Computed values

| Crystal | Space group | Method | Result | experiment |
|---|---|---|---|---|
| MnPt2Ni5 | Cmmm | DFT (PBEsol) | calculated density 12.88 g/cm^3; mean nearest-neighbour (NN) spacing 2.546 angstrom; cell parameter a 5.130 angstrom; b-axis length 7.245 angstrom; lattice parameter c 5.125 angstrom; mean distance between the platinum site and the 12 closest atoms 2.563 angstrom | - |
| chalcopyrite CuGaTe2 | - | DFT (PBEsol) | calculated density 6.017 g/cm^3; mean nearest-neighbour (NN) spacing 2.567 angstrom; cell parameter a 5.988 angstrom; lattice parameter c 11.96 angstrom; mean distance between the tellurium site and the 4 closest atoms 2.593 angstrom | density = 5.99 g/cm³ (chalcopyrite), a = 5.994, c = 11.91 Å |